- Ra2P2PoS5 (space group P-1): r²SCAN+rVV10 theoretical band gap 1.67 eV
- Sr2PbF6 (space group P-3m1, no. 164): G0W0 with spin-orbit coupling theoretical band gap 7.33 eV
- CsNaCo4As4 (space group P4/mmm, no. 123): DFT-r2SCAN volume 19.1 Å³ per atom
- CsAuO2 (space group Cmcm): DD-r²SCANH with spin-orbit coupling theoretical band gap 4.82 eV
- MgFe2As (space group Cmcm, no. 63): DFT-r2SCAN formation energy -0.20 eV per atom
- Nb3Mo3AlSn (space group R3, no. 146): DFT-r2SCAN density 8.75 g/cm³, energy above competing phases 31 meV/atom, cohesive energy 5.59 eV/atom, states at Fermi level 0.49 per eV per atom
- CoCN2 (space group P6_3/mmc, no. 194): DFT-r2SCAN formation energy 0.10 eV per atom
- Li3Mn2BeP3 (space group Imm2): r²SCAN+rVV10 theoretical band gap 0.59 eV
- K2PdCl4 (space group P4/mmm, no. 123): HSE06 with spin-orbit coupling theoretical band gap 3.20 eV; vs observed: optical gap = 1.83 eV (single crystal, 8 K, optical absorption)
- four-layer hexagonal BaRuO3: DFT-r2SCAN volume 13.7 Å³ per atom; vs observed: BaRuO3 (R-3m): volume = 13.78 Å³/atom (diffraction)
- K2ZnSiS4 (space group I-4, no. 82): DFT-HSE06 volume 24.9 Å³ per atom
- VCu4Al (space group F-43m, no. 216): DFT-r2SCAN formation energy -0.02 eV per atom